Computed values

Cs2SnCl4I2 (I4/mmm, tetragonal); PET-MAD-S 1.6+D3(BJ) (machine-learned potential); bulk modulus 14 GPa
PtCo5Al6 (Cmmm, orthorhombic), P = 4 GPa; EAM (force field); volume 12.9 Å³/atom
C8H10N2 (P21/c, monoclinic); rVV10 (remark: doubtful: the result may have an error that comes from the set-up or the analysis); mean electron mass 1.67 m_e
LaNiO6Br (P312, trigonal), ↑↑ spin arrangement; r2SCAN; net moment 0.22 μB/atom
TiSOCl6 (P-1, triclinic), under biaxial strain of -2% in the (001) plane; r2SCAN+D3(BJ); hole mass (harmonic mean over directions) 2.425 m_e; energy relative to the unstrained cell 1.490 meV/atom; mean in-plane stress, positive in tension -0.390 GPa
C8H12O4 (P-1, triclinic); r2SCAN+D3(BJ); shear modulus (Hill average) 9.77 GPa; Young's modulus (Hill average) 24.53 GPa; Poisson's ratio (Hill average) 0.255
SrLaN (P4/nmm, tetragonal); r2SCAN; volume 30.7 Å³/atom
Zn2TiO4 (P4322), -0.75% biaxial strain in the (001) plane; HSE06; strain normal to the (001) plane 0.946 %
Ga2Al2NAs3 (Cm), on the lattice of Ga2Al2NP3; HSE06; calculated band gap 0.34 eV
Ag2ZnSiSSe3 (Cm); LDA; calculated band gap 0.46 eV
CrCo8 (I4/mmm, tetragonal), uniaxial [100] strain of +1.6%; MEAM (force field); energy relative to the unstrained cell 1.796 meV/atom; uniaxial stress, positive in tension 3.202 GPa
Ru4IrCo (P3m1, trigonal), uniaxial [11-20] strain of -1.6%; PET-OMat-S (machine-learned potential); volume 13.4 Å³/atom
V6NO (R-3, rhombohedral), using the Ti6NO cell parameters; HSE06; calculated band gap 0.00 eV
Mo2RhPt (Cmmm, orthorhombic), [100]–[010] shear strain: +4.5%; PBEsol; density of states within about 0.2 eV of the Fermi level 0.759 states/eV per atom; mean Fermi velocity 4.481 10⁵ m/s; energy relative to the unstrained cell 18.96 meV/atom; shear stress 9.250 GPa
AgGaS2 (R-3m), +0.75% shear strain between [11-20] and [1-100]; evGW0@r2SCAN; calculated band gap 1.85 eV; vs experimental value: unstrained AgGaS2 (chalcopyrite, I-42d): band gap 2.7 eV (298 K)
HgSnF6 (R-3); HSE06; calculated band gap 4.46 eV
MgPd5Al4 (P4/mmm), -3% biaxial strain in the (100) plane; PET-OMAD-S (machine-learned potential); energy relative to the unstrained cell 8.193 meV/atom; mean in-plane stress, positive in tension -2.950 GPa
CuH (Fm-3m); AM05; volume 7.0 Å³/atom; vs experimental value: CuH (P63mc): volume 8.36 Å³/atom (diffraction)
vanadium dioxide (Fm-3m, cubic), using the WO2 cell parameters; PBEsol; density of states within about 0.2 eV of the Fermi level 0.809 states/eV per atom; mean Fermi velocity 1.224 10⁵ m/s; spin polarisation near the Fermi level 99.99 %; shear modulus (Hill average) 77.22 GPa; Young's modulus (Hill average) 199.0 GPa; elastic constant C11 421.0 GPa
CoPd3 (R-3m), at 10 GPa; r2SCAN; density of states within about 0.2 eV of the Fermi level 0.825 states/eV per atom; mean Fermi velocity 4.315 10⁵ m/s; spin polarisation near the Fermi level -58.10 %; largest spin moment on one atom 2.208 μB; orbital moment of the most magnetic element 0.111 μB; vs experimental value: CoPd3 (alloy, Fm-3m) at ambient pressure: ordered moment 2 μB (for Co, neutron diffuse scattering)
CrCo2 (Pnma, orthorhombic); vdW-DF; density of states within about 0.4 eV of the Fermi level 1.079 states/eV per atom
Fe2Ir (Cmcm); MACE-MPA-0 (machine-learned potential) (remark: not the ground state); bulk modulus 122 GPa
In5AlP2As4 (P4mm, tetragonal), uniaxial [110] strain of +2%; r2SCAN; density of states within about 0.4 eV of the Fermi level 0.421 states/eV per atom
Sn2TiGe3Se12 (P1); r2SCAN (remark: doubtful); hole mass (harmonic mean over directions) 1.083 m_e